DFT results

face-centered cubic rhodium, substitutional Pb (PbRh), 1/27 substitution; PBEsol; density of states within about 0.4 eV of the Fermi level 1.428 states/eV per atom
Ca2PtPd3Ga4 (space group #115), neutral Ca-on-Pd antisite defect (CaPd) (5-fold site), simulation box of 30 atoms; HISS; density of states within about 0.4 eV of the Fermi level 0.332 states/eV per atom
Hf4InSn(101) (space group #124), t_film = 6.5 Å; r²SCAN; surface energy 1.59 J/m2
Rb2SiS3 (space group #12), Se-for-S substitution (SeS) (site 1 of 3), with 4.17% selenium; DD-RSH-CAM; calculated widest gap near the Fermi level 5.237 eV; calculated gap between filled and empty levels 5.237 eV
MgCdTaPd9 (space group #139); HSE06; calculated band gap 0.00 eV
PtGeSb (space group P21/c), (010) surface, 6.4 Å film; SG4 (remark: doubtful: it includes the strain energy of another functional's geometry); surface energy 1.11 J/m2
RuRh2Ga3(110) (space group #123), t_film = 8.5 Å; HISS (remark: doubtful); work function 4.79 eV
Y4CoPd (space group #15); r²SCAN+rVV10; density of states within about 0.4 eV of the Fermi level 1.029 states/eV per atom
ordered Ba0.5Ca0.5(100) (space group #129), t_film = 9.3 Å; r²SCAN; density of states within about 0.2 eV of the Fermi level 1.389 states/eV per atom
La6AgGa(100) (space group #139), t_film = 10.6 Å; r²SCAN; surface energy 0.71 J/m2
LaPdAgSn2 (space group #129), neutral Pd vacancy (VPd), simulation box of 30 atoms; r²SCAN+SOC; density of states within about 0.4 eV of the Fermi level 0.426 states/eV per atom
2H β-gallium selenide, Te-for-Se substitution (TeSe), 1/16 substitution; HISS; calculated widest gap near the Fermi level 2.135 eV; calculated gap between filled and empty levels 2.135 eV; vs lab value: undoped GaSe (P63/mmc): band gap = 2.0 eV